First-principles data

Formula & Space group & System & experiment & Functional & Remark & Result \\
\hline
ordered GaSe0.75S0.25 & Pmc21, orthorhombic & Br(Se) (site 3 of 3), on 1 of 12 sublattice sites & - & HSE06+D3(BJ) & - & calculated largest gap near E_F 1.101 eV; calculated energy gap between occupied and unoccupied states 0.000 eV \\
Rb4PbBr6 & R-3c, rhombohedral & In(Pb), on 1 of 4 sublattice sites & - & HSE & - & calculated largest gap near E_F 2.031 eV; calculated energy gap between occupied and unoccupied states 0.983 eV; net spin magnetic moment per cell 1 μ_B; largest local spin magnetic moment μ_spin 0.394 μ_B \\
Na2SrThTe4 & P2/m, monoclinic & S(Te) (next to 3 Na, 1 Sr and 2 Th), on 1 of 16 sublattice sites & - & r2SCAN+D3(BJ)-ATM & - & calculated largest gap near E_F 1.724 eV; calculated energy gap between occupied and unoccupied states 1.724 eV \\
YSc3In2N6 & P-3m1 & - & - & HSE & - & calculated largest gap near E_F 1.960 eV; calculated energy gap between occupied and unoccupied states 1.960 eV \\
ceria (CeO2) & Fm-3m, cubic & H(O), on 1 of 32 sublattice sites & undoped CeO2 (Fm-3m): band gap = 3.2 eV (approximate value) & HSE & - & calculated largest gap near E_F 3.226 eV; calculated energy gap between occupied and unoccupied states 0.000 eV; net spin magnetic moment per cell 1 μ_B; largest local spin magnetic moment μ_spin 0.088 μ_B \\
CdInGaO4 & Cm, monoclinic & - & - & HSE & - & calculated largest gap near E_F 2.029 eV; calculated energy gap between occupied and unoccupied states 2.029 eV \\
GeGa4Se7 & Pc, monoclinic & As(Se) (site 2 of 7), on 1 of 28 sublattice sites & - & r2SCANh & - & calculated largest gap near E_F 1.399 eV; calculated energy gap between occupied and unoccupied states 1.065 eV; net spin magnetic moment per cell 1 μ_B; largest local spin magnetic moment μ_spin 0.382 μ_B \\
langasite-type Ca3Al3Si2NbO14 & - & Hg(Al), on 1 of 6 sublattice sites & - & r2SCAN+rVV10 & - & calculated largest gap near E_F 3.001 eV; calculated energy gap between occupied and unoccupied states 0.549 eV \\
Pd2AgS3 & P-3m1, trigonal & Te(S), on 1 of 18 sublattice sites & - & HISS & - & calculated largest gap near E_F 0.754 eV; calculated energy gap between occupied and unoccupied states 0.754 eV \\
ordered Mg0.375Zn0.625S & P3m1, trigonal & N(S) (site 5 of 8), on 1 of 24 sublattice sites & - & r2SCAN+D3(BJ) & doubtful: the moment doesn't fit the electron count, so bands are partly filled on this k-mesh & calculated largest gap near E_F 2.806 eV; calculated energy gap between occupied and unoccupied states 0.000 eV \\
Sc7CoCl12 & R-3, rhombohedral & - & - & LC-ωPBE & - & calculated largest gap near E_F 5.386 eV; calculated energy gap between occupied and unoccupied states 5.386 eV \\
spinel Ge3N4 & - & Be(Ge) (6-fold site), on 1 of 12 sublattice sites & - & HSE & - & calculated largest gap near E_F 3.151 eV; calculated energy gap between occupied and unoccupied states 3.151 eV \\
Cs2PbSn2Te4 & C2/m, monoclinic & Sn(Te)^× (5-fold site), 27 atoms/cell & - & HSE & - & calculated largest gap near E_F 0.398 eV; calculated energy gap between occupied and unoccupied states 0.398 eV; net spin magnetic moment per cell 2 μ_B; largest local spin magnetic moment μ_spin 0.534 μ_B \\
Ba2ZnSi2SO6 & P1, triclinic & mid pair & - & DD-r2SCANH & - & calculated largest gap near E_F 6.286 eV; calculated energy gap between occupied and unoccupied states 6.286 eV \\
Sr3NiPbO6 & R-3c & S substituting for O, 1 in 24 & - & HSEsol & - & calculated largest gap near E_F 1.884 eV; calculated energy gap between occupied and unoccupied states 1.884 eV; net spin magnetic moment per cell 8 μ_B; largest local spin magnetic moment μ_spin 1.695 μ_B \\
perovskite ZnGeO3 & Pnma, orthorhombic & - & - & PBEsol+D3(BJ) & - & calculated largest gap near E_F 2.072 eV; calculated energy gap between occupied and unoccupied states 2.072 eV \\
CaGe2O5 & Pbam, orthorhombic & Au(Ge) (6-fold site), on 1 of 8 sublattice sites & - & r²SCAN & doubtful & calculated largest gap near E_F 0.726 eV \\
Sr2SnO4 & P42/ncm & - & Sr2SnO4 (Cmce): optical gap = 4.6 eV (roughly, at an unstated temperature, by optical absorption) & HISS & - & calculated largest gap near E_F 5.624 eV; calculated energy gap between occupied and unoccupied states 5.624 eV \\
Sc3In2Al3N8 & P3m1, trigonal & - & - & DD-r2SCANH & - & calculated largest gap near E_F 2.875 eV; calculated energy gap between occupied and unoccupied states 2.875 eV \\
BaAlBO3F2 & P-62c, hexagonal & Sn(Al), on 1 of 6 sublattice sites & undoped BaAlBO3F2 (P-62c): optical gap = 7.52 eV (UV absorption edge) & HSE & - & calculated largest gap near E_F 3.988 eV; calculated energy gap between occupied and unoccupied states 1.411 eV; net spin magnetic moment per cell 1 μ_B; largest local spin magnetic moment μ_spin 0.197 μ_B \\
MgTe & F-43m & Cl substituting for Te, 1 in 16 & undoped MgTe (F-43m): band gap = 3.5 eV (quoted in the Experimental column of Table 1) & r2SCAN+D4 & - & calculated largest gap near E_F 2.717 eV; calculated energy gap between occupied and unoccupied states 0.000 eV \\
Lu2Si2O7 & P21/c, monoclinic & He(i)^×, 44 atoms/cell & undoped Lu2Si2O7 (C2/m): optical gap = 7.15 eV (10 K, exciton peak in synchrotron VUV luminescence excitation) & mBEEF & - & calculated largest gap near E_F 5.980 eV; calculated energy gap between occupied and unoccupied states 5.980 eV \\
La2MoO6 & P21/c & neutral Mo vacancy, 36-atom cell & undoped La2MoO6 (I-42m): band gap = 3.65 eV (powder, absorption edge from reflection spectrum) & HSE & - & calculated largest gap near E_F 2.141 eV; calculated energy gap between occupied and unoccupied states 2.141 eV; net spin magnetic moment per cell 6 μ_B; largest local spin magnetic moment μ_spin 0.938 μ_B \\
Cd3Hg3S5Se & P1, triclinic & S(i)^×, 36 atoms/cell & - & HSE & - & calculated largest gap near E_F 1.281 eV; calculated energy gap between occupied and unoccupied states 1.281 eV \\
MgScInS4 & Imma, orthorhombic & O(S) (next to 1 In, 1 Mg and 2 Sc), on 1 of 16 sublattice sites & - & DD-RSH-CAM & - & calculated largest gap near E_F 2.181 eV; calculated energy gap between occupied and unoccupied states 2.181 eV \\
Rb2K2CdP2 & R-3m, rhombohedral & - & - & TM & - & calculated largest gap near E_F 0.659 eV; calculated energy gap between occupied and unoccupied states 0.659 eV \\
Na6CoSe4 & P63mc, hexagonal & V(Na)^× (16-fold site), 44 atoms/cell & - & HSE & - & calculated largest gap near E_F 2.371 eV; calculated energy gap between occupied and unoccupied states 0.000 eV; net spin magnetic moment per cell 11 μ_B; largest local spin magnetic moment μ_spin 2.524 μ_B \\
HfZr3S7Se & P3m1, trigonal & V(Zr)^× (site 1 of 3), 36 atoms/cell & - & PBE0-1/3 & - & calculated largest gap near E_F 2.503 eV; calculated energy gap between occupied and unoccupied states 2.503 eV \\
post-perovskite MgGeO3 & Cmcm, orthorhombic & Y(Mg), on 1 of 6 sublattice sites & undoped MgGeO3 (Pbca): optical gap = 5.68 eV (polycrystal, 295 K, diffuse reflectance) & HSE & - & calculated largest gap near E_F 3.902 eV; calculated energy gap between occupied and unoccupied states 0.000 eV \\
chalcopyrite ZnSnAs2 & I-42d, tetragonal & Ti(Sn), x_Ti = 25% & undoped ZnSnAs2 (I-42d): band gap = 0.73 eV & r2SCAN+D3(BJ) & - & calculated largest gap near E_F 0.723 eV; calculated energy gap between occupied and unoccupied states 0.723 eV \\
Bi4Ta2O11 & P-1, triclinic & S(O) (site 4 of 11), on 1 of 22 sublattice sites & - & LDA & - & calculated largest gap near E_F 2.509 eV; calculated energy gap between occupied and unoccupied states 2.509 eV \\
PbSnSSe & Cm & Bi substituting for Sn (5-fold site), 1 in 6 & - & HSE & - & calculated largest gap near E_F 0.990 eV; calculated energy gap between occupied and unoccupied states 0.000 eV \\